DFT results

Within r²SCAN, YCu$_{2}$ScS$_{4}$ in P2$_{1}$/m is found to have a K$_{0}$ of 81 GPa.
langasite-type lanthanum gallogermanate(21$\bar{3}$1) was studied in r²SCAN, where its specific surface energy equals 1.19 J/m^2.
Within HSE06, Mg$_{3}$ZnBeTe$_{5}$ in P1 is found to have a calculated minimum direct energy gap of 3.19 eV.
In experiments on SiS2 (Ibam), the formation enthalpy is -250 kJ/mol (298 K, thermochemical tables). Within HSE06+D3, CdI2-type SiS2 in P-3m1 is found to have a formation enthalpy of -0.71 eV atom⁻¹.
Within r²SCAN+U, Ba2BiCoO6 in I4/mmm is found to have a modulus of elasticity in shear of 75 GPa and a modulus of elasticity in tension of 187 GPa.
Ti$_{6}$NiPd in Pm$\bar{3}$ was studied in GGA-PBEsol, where its ρ$_{calc}$ equals 6.25 g/cm3, its energy relative to the most stable decomposition products equals 14 meV per atom and its electronic DOS g(E$_{F}$) equals 1.18 per eV per atom.
Within r²SCAN+rVV10, PdPt$_{3}$Sn$_{4}$S$_{4}$ in P$\bar{1}$ is found to have a modulus of elasticity in shear of 59 GPa and a modulus of elasticity in tension of 154 GPa.
Within r²SCAN, Co$_{2}$WAl in Fm$\bar{3}$m is found to have a K$_{0}$ of 234 GPa.
Ag$_{3}$NbS$_{4}$ in P$\bar{4}$3n was studied in r²SCAN+rVV10, where its ρ$_{calc}$ equals 5.21 g/cm3 and its atomisation energy per atom equals 4.03 eV atom⁻¹.
Within HSE06, NaBiCd$_{4}$O$_{4}$(BO$_{3}$)$_{2}$ in Pnma is found to have a calculated band gap of 2.12 eV.
The (110) surface of chalcopyrite ZnSiAs2 in I-42d (sites: 1) was studied in the study of adsorption in the RPA (on RPBE's orbitals and r²SCAN's structures), where its RPA adsorption energy of H equals 0.02 eV.
Within r²SCANh, Mg$_{7}$Be$_{8}$GaS$_{16}$ in P2 is found to have a magnetic moment of 0.00 μB/atom.
Within HSE06, as a correction to r²SCAN+rVV10, Ag$_{2}$Nb$_{3}$O$_{7}$F$_{3}$(0 1 0) in Cc is found to have an ionisation energy calculated with HSE06 of 7.94 eV.
Within r²SCAN, cupromolybdite (Cu$_{3}$Mo$_{2}$O$_{9}$) is found to have a calculated minimum direct energy gap of 1.21 eV.
BiScO3 in R3c was studied in DD-RSH-CAM with spin-orbit coupling, where its calculated difference between the lowest direct and fundamental band gaps (E$_{dir}$ − E$_{g}$) in DD-RSH-CAM equals 0.04 eV.
CuBeAlSiPN5 in C2221 was studied in r²SCAN, where its formation enthalpy equals -0.97 eV atom⁻¹.
Na$_{3}$CaTi$_{4}$Si$_{8}$O$_{24}$ in P2 was studied in r²SCAN, where its maximum magnetic moment on an individual atom equals 1.02 μ_B, its magnetic polarization J equals 0.00 T and its energetic preference for ferromagnetism over the lowest-lying alternative ordering equals -5 meV per magnetic atom.
The (001) face of Ti2AuN in Cmcm was studied in r²SCAN, where its specific surface energy equals 1.78 J/m^2.
Within r²SCAN, LiThNH$_{2}$ in P4/mmm is found to have a volume per atom of 10.3 Å^3/atom.
Experimentally, WO3 (P21/c) has a volume of 13.22 Å³/atom (diffraction). Within HSE06, tungsten(VI) oxide in Pnma is found to have a volume per atom of 14.5 Å^3/atom.
BiInSn$_{6}$Te$_{8}$ in Fm$\bar{3}$m was studied in r²SCAN+rVV10, where its magnetic moment equals 0.00 μB/atom.
Within HSE06, Cs2CuAlCl6 in C2/c is found to have a formation enthalpy of -1.72 eV atom⁻¹.
Within r²SCAN, GaAl$_{2}$CrVSiO$_{12}$ in P$\bar{1}$ is found to have a formation enthalpy of -2.54 eV atom⁻¹.
Within r²SCAN+rVV10, Sn$_{5}$Se$_{6}$ in C2/m is found to have a K$_{0}$ of 45 GPa.